Computed values

[LDA] tungsten oxide WO3 [No. 113]: volume = 14 Å³ per atom; vs observed: WO3 (P21/c): volume = 13.24 Å³/atom (diffraction)
[GGA-PBE] MnGe4Se2Te3 [No. 107]: volume = 25 Å³ per atom
[PET-OMat-S (machine-learned potential)] zirconium niobium molybdenum nitride ZrNb2MoN4 [No. 8], +2% isotropic strain within the (100) plane: volume = 11 Å³ per atom
[MACE-MPA-0 (machine-learned potential)] ilmenite CdSnO3: volume = 14 Å³ per atom
[PET-OMAD-S (machine-learned potential)] K3Cl2Br [I4/mmm]: volume = 32 Å³ per atom
[rev-vdW-DF2] GeSi8C3 [Cm]: volume = 16 Å³ per atom
[PET-OMat-S (machine-learned potential)] rutile NiF2: volume = 12 Å³ per atom; vs observed: volume = 11.11 Å³/atom (diffraction)
[MACE-MPA-0 (machine-learned potential)] cadmium zinc telluride CdZnTe2 [No. 31]: volume = 33 Å³ per atom